Computed values

1. L11 NiCu, (112̄0) facet, t_film = 4.9 Å: RPBE (remark: doubtful) spin polarization near E_F -66.20 %, largest on-site spin moment 0.532 μ_B
2. Th₄O₄Se₃S (space group No. 107): r2SCAN+D3(BJ) theoretical energy band gap 1.3 eV
3. wurtzite HgS: rev-vdW-DF2 average volume per atom 27 Å³/atom; vs expt.: HgS (F-43m): volume = 25.05 Å³/atom (diffraction)
4. LiSbTe2 (space group R-3m), (11-20) surface, 8.5 Å film: MS2 VBM depth below vacuum 4.7 eV